formula & space group & case & functional & remark & highest Γ-point phonon frequency [cm⁻¹] & experimental value \\
\hline
Au5 Pb1 & R32, No. 155 & - & MACE-MPA-0 (machine-learned potential) & without LO-TO splitting & 117 & - \\
Ta2 Ti1 W3 & P-3m1, No. 164 & - & PBEsol & without LO-TO splitting & 266 & - \\
Au8 Ta1 W1 & Cmmm, No. 65 & - & PET-OMAD-S (machine-learned potential) & without LO-TO splitting & 171 & - \\
Ag1 Cu1 Hg1 S4 Sn1 & I-4, No. 82 & +1% biaxial strain in the (100) plane & MACE-MPA-0 (machine-learned potential) & without LO-TO splitting & 302 & - \\
Ga1 Gd1 Ir3 Y1 & R3m, No. 160 & - & PBEsol & without LO-TO splitting & 278 & - \\
Ga2 Ta1 V1 & Amm2, No. 38 & -0.8% biaxial strain in the (001) plane & PBEsol & without LO-TO splitting & 318 & - \\
SiB6 & Pm-3m & - & HSE06 & without LO-TO splitting & 1344 & - \\
Co1 Cu1 Ru2 & R-3m, No. 166 & - & r2SCAN & without LO-TO splitting & 278 & - \\
Zr2TiS5Se & Cm & - & r²SCAN+rVV10 & without LO-TO splitting & 343 & - \\
Mo2W3N5 & P-6m2 & - & PET-MAD-S 1.6 (machine-learned potential) & without LO-TO splitting & 496 & - \\
CaPd3Ge & P4mm & - & PBEsol & without LO-TO splitting & 284 & - \\
F6 Mg1 Sn1 & Fm-3m, No. 225 & - & PBEsol+D3(BJ)-ATM & without LO-TO splitting & 647 & - \\
Hg1 Mg1 S4 Zn2 & R3m, No. 160 & -1.2% biaxial strain in the (0001) plane & PBEsol & without LO-TO splitting & 383 & - \\
Al2 Ni1 Pt1 & Fm-3m, No. 225 & - & r2SCAN & without LO-TO splitting & 323 & - \\
Cs2 Na2 Se1 Te1 & P4mm, No. 99 & - & PBEsol & without LO-TO splitting & 182 & - \\
Al3 As1 Ga2 P4 & Imm2, No. 44 & at 2 GPa & PBEsol & without LO-TO splitting & 468 & - \\
B3 In1 P4 & Cm, No. 8 & - & r2SCAN & without LO-TO splitting & 755 & - \\
skippenite (Bi2Se2Te) & - & +1.5% biaxial strain in the (0001) plane, other dimensions held & GFN1-xTB (tight binding) & without LO-TO splitting & 202 & unstrained Bi2Se2Te (rhombohedral tetradymite-type, R-3m): highest zone-centre phonon 159 cm⁻¹ (300 K, polarised micro-Raman) \\
Cd2 In1 N4 P1 & Pmn21, No. 31 & - & MACE-MPA-0 (machine-learned potential) & without LO-TO splitting & 767 & - \\
Tl3SbS3 & Cm & on the lattice of In3SbS3 & r2SCAN & without LO-TO splitting & 303 & unstrained Tl3SbS3 (R3m): highest zone-centre phonon 326 cm⁻¹ (powder, 77 K, infrared absorption) \\
zinc-blende ZnO & - & +1.2% uniaxial strain along [001] & PBEsol0 & without LO-TO splitting & 412 & ZnO (P63mc): highest zone-centre phonon 552 cm⁻¹ (the silent B1 mode, at 10 K, by inelastic neutron scattering, on a single crystal) \\
Cd1 S2 Se2 Zn3 & Amm2, No. 38 & - & PBEsol & without LO-TO splitting & 301 & - \\
F7 Rb1 Sc2 & Cmmm, No. 65 & - & PBEsol & without LO-TO splitting & 519 & - \\
BaMg2AgAu & I4mm & - & HSE06 & without LO-TO splitting & 232 & - \\